PBEsol run on Li₄Co₃OF₈ (Cm), ε_biax = -2% in the (100) plane finished: volume = 9 Å^3/atom
PBEsol run on In3Na5O4 (Cm) finished: DOS within ~0.4 eV of EF = 0.191 states/eV per atom
MACE-MPA-0 (machine-learned potential) run on CdZn₃Se₄ (P-43m), ε_biax = +1.6% in the (001) plane finished: E(ε) − E(0) = 2.123 meV per atom, average in-plane stress (σxx + σyy)/2 (tensile > 0) = 0.836 GPa
PBE run on Sc₃AlN₄ (P3m1), at the lattice parameters of In₃AlN₄ finished: average nearest-neighbor distance = 2.072 Å, ⟨d⟩ from the Sc site to its 4 NNs = 2.147 Å
PBE run on CuCdO₂ (P4/nmm), at the lattice parameters of CuZnO₂ finished: DOS within ~0.4 eV of EF = 0.424 states/eV per atom
WC run on Hf₃ZrN₄ (Cmmm) finished: calculated band gap = 0.0 eV
LDA run on Hg₄S₃Te (P-4m2), Pmm2 ordering finished: volume = 27 Å^3/atom
PBE+D3(BJ) run on Li₂Bi₂SO₃ (Imm2) finished: E_form = -1.2 eV per atom
LDA run on PtCrO₂ (C2/m), uniaxial ε_[001] = +3.6%, ε⊥ = 0 finished: net magnetic moment μ = 0.0 μ_B/atom
PBEsol run on Sr₂TiNbO₆ (P4/mmm) finished: bulk modulus B0 = 185 GPa
GW (G₀W₀@PBEsol) run on zincblende InP finished: calculated direct gap Eg,dir = 1.153 eV [measured: band gap 1.35 eV (300 K)]
PBE+D3 run on PbSiP₂ (P3m1), ε_biax = -1.6% in the (0001) plane finished: E(ε) − E(0) = 5.542 meV per atom, average in-plane stress (σxx + σyy)/2 (tensile > 0) = -2.188 GPa
rev-vdW-DF2 run on CoMnV₂O₇ (C2), +3% uniaxial deformation along [010] finished: DOS within ~0.4 eV of EF = 0.480 states/eV per atom, spin polarization near EF = -42.73 %, largest on-site spin moment = 4.101 μB
PBE run on MgZn₃O₄ (Amm2), -2% uniaxial deformation along [010] (remark: doubtful) finished: static dielectric constant = 9
WC run on ZrTiNb4N6 (C2) finished: DOS within ~0.4 eV of EF = 0.382 states/eV per atom
PBE run on Hf₃TiO₈ (C222) (remark: doubtful) finished: harmonic mean of the directional hole effective masses = 3.102 m0
PET-OMat-S (machine-learned potential) run on Ag₃CuCo₂Sn₂ (Amm2) finished: volume = 17 Å^3/atom
HSE03 run on Cu₂InGaSe₄ (I-4), +4.5% uniaxial deformation along [001] finished: calculated direct gap Eg,dir = 0.715 eV
PBE run on BaSrAl₈ (Cmmm) finished: bulk modulus B0 = 54 GPa
LDA run on PbLa₂ZrO₆ (P2₁/c) (remark: doubtful: it includes the strain energy of another functional's geometry) finished: E_form = -3.2 eV per atom
PBE run on SnSi₄C₅ (I-4m2) (remark: doubtful: it includes the strain energy of another functional's geometry) finished: E_form = 0.0 eV per atom
PBEsol run on HfWC₂ (P4/mmm) finished: DOS within ~0.2 eV of EF = 0.349 states/eV per atom, mean Fermi velocity ⟨vF⟩ = 7.784 10⁵ m/s, Voigt–Reuss–Hill shear modulus = 212.8 GPa, polycrystalline Young's modulus (Hill) = 523.0 GPa, C11 = 571.3 GPa, C12 = 265.7 GPa
PBEsol run on AlAsO₄ (I-4), uniaxial ε_[001] = -3%, ε⊥ = 0 finished: E(ε) − E(0) = 2.573 meV per atom, uniaxial stress σ (positive in tension) = -1.299 GPa
PBE run on Mn₂FePt₉ (P4/mmm) finished: crystal density = 17.68 g cm⁻³, average nearest-neighbor distance = 2.759 Å, a-axis length = 3.918 Å, lattice constant c = 11.75 Å, ⟨d⟩ from the Pt site to its 12 NNs = 2.770 Å
PET-OMat-S (machine-learned potential) run on HgMnTe₂ (Pmmm) finished: maximum phonon frequency at Γ (simulation cell) = 135.0 cm^-1
MACE-MPA-0 (machine-learned potential) run on Ta₂WN₃ (P-6) (remark: without LO-TO splitting) finished: top zone-centre optical mode = 455 cm^-1
PBEsol run on ScAlO₃ (R-3c) finished: volume = 9 Å^3/atom [measured: ScAlO3 (Pnma): volume 9.30 Å³/atom (293 K, diffraction)]
PBEsol run on parascandolaite (KMgF₃), ε_biax = +3% in the (001) plane (remark: without LO-TO splitting) finished: top zone-centre optical mode = 516 cm^-1 [measured: unstrained KMgF3 (Pm-3m): highest zone-centre phonon 456.7 cm⁻¹ (single crystal, infrared reflectivity at room temperature)]
PBE run on orthorhombic MnNiGe (Pnma), +3.6% uniaxial strain along [010] finished: volume = 13 Å^3/atom
rSCAN run on In₂NAs (Pmn2₁), at the lattice parameters of In₂NSb finished: DOS within ~0.2 eV of EF = 0.269 states/eV per atom
PET-OMAD-S (machine-learned potential) run on HfNbSi₄ (Amm2) finished: bulk modulus B0 = 145 GPa
MACE-MPA-0 (machine-learned potential) run on InSc₂AlN₄ (P-4m2), uniaxial ε_[100] = -2.25%, ε⊥ = 0 finished: E(ε) − E(0) = 5.661 meV per atom, uniaxial stress σ (positive in tension) = -5.968 GPa